Calculated properties

ordered Sn0.5Si0.5C3 (space group #38), -2% uniaxial strain along [010] by r2SCAN+rVV10 -> cell volume per atom 15.5 Å³/atom
Sr4N2FCl (space group #166) by PBEsol -> cell volume per atom 20.4 Å³/atom
InNi4 (space group #71), spins alternating (010) planes by r²SCAN -> cell volume per atom 12.3 Å³/atom
C7H10O5 (space group #4), at 1 GPa by r2SCAN+D3(BJ) -> cell volume per atom 8.1 Å³/atom [experiment: C7H10O5 (P21) at ambient pressure: volume 8.64 Å³/atom (293 K, diffraction)]